Computed values

GGA-PBEsol gives HgTe (P3₂21, #154) (+2% equibiaxial strain in (112̄0), other strain components zero) (remark: without LO-TO splitting) an ω_max(Γ) of 164 1/cm. As measured, HgTe (zinc blende, F-43m) has a highest zone-centre phonon of 116 cm⁻¹ (film, 1.5 K, resonant Raman scattering). r²SCAN+rVV10 gives VTe₂ (P6̄m2, #187) (+2% equibiaxial strain in (0001), other strain components zero) (remark: without LO-TO splitting) an ω_max(Γ) of 286 1/cm. SevenNet-0 (machine-learned potential) gives D0a Ni₃Mo (remark: without LO-TO splitting) an ω_max(Γ) of 261 1/cm. SevenNet-0 (machine-learned potential) gives InCuSr₂O₃S (P4/nmm, #129) ((001) in-plane biaxial strain of -0.8%) (remark: without LO-TO splitting) an ω_max(Γ) of 621 1/cm. GGA-PBEsol predicts that GaAlIn₂B₂N₆ (P1, #1) (at 1.5 GPa) (remark: without LO-TO splitting) has an ω_max(Γ) of 1283 1/cm. PET-OMat-S (machine-learned potential) predicts that SnCu₅ (C2/m, #12) (constrained to the Pt₅Sn lattice) (remark: doubtful: it relaxed to a cell whose proportions differ from the given one's by over 8%; without LO-TO splitting) has an ω_max(Γ) of 140 1/cm. HSE gives Al₄NAs₃ (Amm2, #38) (remark: without LO-TO splitting) an ω_max(Γ) of 561 1/cm. GGA-PBEsol gives Cd₃PtBa (I4mm, #107) (remark: without LO-TO splitting) an ω_max(Γ) of 147 1/cm.